First-principles data

Ru2Si (Pnma), (001) surface, 14.8 Å film
functional: PBEsol
avg. NN distance r$_{NN}$: 2.423 Å
film thickness (nucleus to nucleus): 13.29 Å
closest atom–atom distance: 2.333 Å

Mo2S2SeTe (Cm)
functional: PBE+D3(BJ)
computed VBM–CBM gap: 0.52 eV

WP2 (Cmc21), (010) surface, 5.6 Å film
functional: LDA
remark: doubtful: it includes the strain energy of another functional's geometry
surface energy σ: 1.77 J/m2

tetragonal LaC2 (I4/mmm), (001) surface, 16.3 Å film
functional: PET-OMat-S (machine-learned potential)
surface energy σ: 0.88 J/m2

MgZn3O4 (Amm2), Al substituting for Zn (site 1 of 2), 1 in 12
functional: AM05
computed widest band gap in the vicinity of the Fermi level: 1.557 eV
computed energy gap between occupied and unoccupied states: 0.000 eV
observed: Mg0.25Zn0.75O (alloy, wurtzite, P63mc): band gap = 3.8 eV (film, 300 K, optical absorption)

hafnium oxide (P4$_2$/nmc), (1 0 0)-oriented surface, 3.6 Å slab
functional: PBEsol
surface energy σ: 1.01 J/m2

AsGaInSb (P3m1), (11-20)-oriented surface, 10.7 Å slab
functional: PBEsol
avg. NN distance r$_{NN}$: 2.534 Å
film thickness (nucleus to nucleus): 9.112 Å
closest atom–atom distance: 2.400 Å

MoS$_4$W (P-6m2), Nb substitutional on W, site fraction 1/4
functional: GFN1-xTB (tight binding)
remark: doubtful: it relaxed to a cell whose proportions differ from the given one's by over 8%
computed widest band gap in the vicinity of the Fermi level: 0.738 eV
computed energy gap between occupied and unoccupied states: 0.000 eV
observed: undoped MoS4W (alloy, P63/mmc): band gap = 1.4 eV (photoluminescence at ambient conditions)

GeSeSn$_2$Te$_2$ (P3m1), In substitutional on Sn (next to 6 Te), site fraction 1/8
functional: PBEsol
lattice parameter a: 4.250 Å
cell parameter along the c axis: 10.60 Å
average nearest-neighbor distance at the 6-coordinate dopant site: 3.127 Å
relative variation of the volume per atom: -1.065 %

BLiSe$_2$ (P3m1), (11-20)-oriented surface, 8.8 Å slab
functional: LDA
conduction band minimum below the vacuum level: 3.40 eV

Cu$_2$Th (P6/mmm)
functional: r2SCAN
heat of formation: -0.19 eV/atom

S$_5$SeSn$_3$ (P3m1), neutral Sn self-interstitial, 36 atoms per supercell
functional: PBE+D3
computed energy gap between occupied and unoccupied states: 0.000 eV